Computed values

With r2SCAN+rVV10, we obtain for MgCoS2 (R3m) an energy of formation of -1.00 eV/atom.
With r2SCAN+rVV10, we obtain for ZrSbAs (Pnma) an energy of formation of -0.74 eV/atom.
Calculations on NiPt (Pmma) (NM calculation) with r²SCAN yield an energy of formation of -0.03 eV/atom. In the lab, NiPt (P4/mmm) shows a formation enthalpy of -19 kJ/mol (298 K, calorimetry).
Calculations on BaWCu₂ (Pmmn) with r²SCAN yield an energy of formation of 0.07 eV/atom.
Calculations on Ba₂Y₂S₅ (P2/m) with r²SCAN yield an energy of formation of -2.40 eV/atom.
Calculations on CaLa2ZrSe6 (Pnnm) with r²SCAN yield an energy of formation of -2.01 eV/atom.
With r²SCAN, we obtain for Li2NiSc2O5 (R3m) an energy of formation of -2.75 eV/atom.
Calculations on VAu₅BeSb₃ (Pmm2) with r2SCAN+rVV10 yield an energy of formation of -0.05 eV/atom.
With r²SCAN, we obtain for SrSn2Se5 (P63/mcm) an energy of formation of -0.62 eV/atom.
Calculations on CuGa₂PN₄ (I-42m) with r²SCAN yield an energy of formation of -0.49 eV/atom.
With r²SCAN, we obtain for TiCrSn₄ (P6₂22) an energy of formation of -0.05 eV/atom.
With r²SCAN, we obtain for Li₈V₅S₁₄ (P2₁/m) an energy of formation of -1.22 eV/atom.
With r²SCAN, we obtain for WC-type RuB an energy of formation of -0.36 eV/atom.
Calculations on Mg₃ScAlN₄ (R-3m) with r²SCAN yield an energy of formation of -1.27 eV/atom.
With r2SCAN+rVV10, we obtain for Bi₂WTe₅ (C2) an energy of formation of -0.15 eV/atom.
Calculations on Ta2Ru3 (C2/m) with r²SCAN yield an energy of formation of -0.40 eV/atom.